GaB7N4P4 (#25), under 1 GPa pressure
functional: GFN1-xTB (tight binding)
theoretical band gap: 0.3 eV

TaSTe (#160)
functional: r²SCAN+rVV10
volume: 23 Å³/atom

wurtzite indium monophosphide, uniaxially strained by -0.8% along [1-100]
functional: GFN1-xTB (tight binding)
remark: without LO-TO splitting
highest zone-center phonon: 338 cm-1
expt.: unstrained InP (zinc blende, F-43m): highest zone-centre phonon 302 cm⁻¹ (confocal micro-Raman)

WMo6C7 (P-6m2)
functional: GGA-PBE
volume: 10 Å³/atom

NdNaS2 (#166), under biaxial strain of -1% in the (0001) plane
functional: GGA-PBE
largest spin moment on one atom: 3.013 μB
energy relative to the unstrained cell: 1.526 meV/atom
mean in-plane stress, positive in tension: -1.009 GPa

Nb2O5 (diniobium pentoxide) (#139)
functional: PET-MAD-S 1.6 (machine-learned potential)
volume: 19 Å³/atom
expt.: Nb2O5 (C2/c): volume 11.91 Å³/atom (diffraction)

Nb2SrBaO6 (#123)
functional: LDA
remark: doubtful: it includes the strain energy of another functional's geometry
formation energy: -3.3 eV/atom

Pd2SeTe (P-6m2), -2% biaxial strain in the (0001) plane
functional: r²SCAN
density of states within about 0.2 eV of the Fermi level: 0.521 states/eV per atom

BiSb3Te6 (#160), under biaxial strain of +4.5% in the (010) plane
functional: PBE+D3(BJ)
lattice constant c: 62.54 Å
density: 6.534 g/cm³
mean distance to the nearest neighbour: 3.053 Å
shortest distance from Bi to its first shell of neighbours: 3.062 Å
longest distance from Bi to its first shell of neighbours: 3.286 Å

CaRuO3 (calcium ruthenium trioxide) (#62), uniaxially strained by +0.8% along [100]
functional: GGA-PBEsol
magnetic moment: 0.2 μB/atom

zinc-blende GaP (F-43m), on the lattice of AlP
functional: LDA
mean electronic relative permittivity: 10.81
long-wavelength refractive index (mean over directions): 3.287
birefringence (extraordinary less ordinary index): 0.000
expt.: unstrained GaP (F-43m): refractive index 3.3 (at 650 nm); unstrained GaP (zincblende, F-43m): electronic permittivity 9.04

VTi3O8 (#12), uniaxially strained by -1.5% along [010]
functional: r²SCAN
magnetic moment: 0.1 μB/atom

TaCr5N6 (Cm)
functional: GGA-PBE
magnetic moment: 0.1 μB/atom

Ta2O5 (ditantalum pentoxide) (#55)
functional: GGA-PBE
density: 5.838 g/cm³
mean distance to the nearest neighbour: 1.869 Å
lattice constant a: 5.784 Å
lattice constant b: 12.03 Å
lattice constant c: 3.613 Å
shortest distance from Ta to another atom: 1.822 Å
expt.: Ta2O5 (phase not stated): density 8.24 g/cm³

TiOS (#115)
functional: PBE+D3(BJ)
volume: 17 Å³/atom

TiTa5C3Si3 (#8), under biaxial strain of -2.25% in the (001) plane
functional: GGA-PBEsol
longest distance from C to its first shell of neighbours: 2.412 Å
strain normal to the (001) plane: 2.586 %

AlSc5N6 (#12)
functional: r²SCAN
remark: doubtful: it includes the strain energy of another functional's geometry
formation energy: -2.0 eV/atom

zinc-blende magnesium selenide (#216), same cell size and shape as AgSe
functional: GGA-PBEsol
shear modulus (Hill average): 13.43 GPa
Young's modulus (Hill average): 37.41 GPa
elastic constant C11: 67.47 GPa
elastic constant C12: 53.80 GPa
elastic constant C44: 21.04 GPa

CdZnHf4O10 (Amm2)
functional: GGA-PBEsol
electron effective mass: 0.49 m_e

TiMg2GeO6 (#146), same cell size and shape as Mg2SnGeO6
functional: RPBE
theoretical smallest direct gap: 3.041 eV

ZnPbS2 (#156)
functional: GGA-PBEsol
density: 5.505 g/cm³
mean distance to the nearest neighbour: 2.440 Å
lattice constant a: 3.870 Å
lattice constant c: 7.832 Å
mean distance from the Zn site to its 4 nearest neighbours: 2.344 Å

BiSbS2 (P3m1), +2.4% biaxial strain in the (0001) plane
functional: PET-OMat-S+D3(BJ) (machine-learned potential)
volume: 26 Å³/atom

BAs (boron monoarsenide) (#216), same cell size and shape as BP
functional: GW (G0W0@PBE)
theoretical smallest direct gap: 4.390 eV
expt.: unstrained BAs (zinc blende, F-43m): smallest direct gap 4.12 eV (300 K, spectroscopic ellipsometry)

SiSn (#44)
functional: GGA-PBE
lowest optical phonon at the zone centre (negative if imaginary): 44.66 cm⁻¹